DFT results

DFT (r2SCAN) predicts that cubic Ta$_3$Co$_8$Si$_3$ (tantalum cobalt silicide) (space group Fm$\bar{3}$m) has an atomic volume of 12.1 Å³ per atom. r²SCAN+rVV10 predicts that orthorhombic BeFeCl$_4$ (beryllium iron chloride) (space group Cmcm) has an atomic volume of 19.8 Å³ per atom. DFT (r2SCAN) predicts that monoclinic Rb$_5$Br$_7$ (rubidium bromide) (space group P2/m) has an atomic volume of 42.1 Å³ per atom. DFT (r2SCAN) predicts that monoclinic KSCN (space group Cm) has an atomic volume of 25.4 Å³ per atom. Experiment gives KSCN (Pbcm) a volume of 20.93 Å³/atom (diffraction). r²SCAN+rVV10 gives orthorhombic TlAgCdSe$_2$ (thallium silver cadmium selenide) (space group Pnma) an atomic volume of 25.5 Å³ per atom. r²SCAN+rVV10 predicts that monoclinic CsBa$_7$Ge$_3$Bi (space group Pm) has an atomic volume of 40.3 Å³ per atom. DFT (r2SCAN) gives triclinic intermetallic Rh$_4$Pt$_2$Al$_7$ (space group P$\bar{1}$) an atomic volume of 14.2 Å³ per atom. DFT (PBE) gives Ni3Sn (space group P63/mmc) an atomic volume of 13.0 Å³ per atom. As measured, it has a volume of 12.89 Å³/atom (diffraction). DFT (r2SCAN) gives RbMn2RuO6 (space group C2/m) an atomic volume of 12.5 Å³ per atom. r²SCAN+rVV10 gives BaTiS3 (space group Pm-3m) an atomic volume of 22.1 Å³ per atom. In experiments on BaTiS3 (P63/mmc), the volume is 22.92 Å³/atom (diffraction). r²SCAN+rVV10 predicts that monoclinic Ag$_2$HgO$_2$ (silver mercury oxide) (space group C2/c) (no spin) has an atomic volume of 16.2 Å³ per atom. When Ag2HgO2 (P43212) is measured, the volume is 16.05 Å³/atom (diffraction). r²SCAN+U predicts that monoclinic Co$_2$Mn$_3$F$_{10}$ (cobalt manganese fluoride) (space group C2/m) has an atomic volume of 12.5 Å³ per atom. r²SCAN+U gives monoclinic NaCa$_3$MnO$_5$ (sodium calcium manganese oxide) (space group C2/m) an atomic volume of 12.7 Å³ per atom. r²SCAN+D4 gives CH4SCl4 (space group P-1) an atomic volume of 17.1 Å³ per atom. r²SCAN+U gives FeVO4 (space group C2221) an atomic volume of 21.0 Å³ per atom. In the lab, FeVO4 (Cmcm) shows a volume of 11.86 Å³/atom (diffraction). r²SCAN+U predicts that monoclinic Cr$_2$OCl$_2$ (space group C2/c) has an atomic volume of 19.1 Å³ per atom.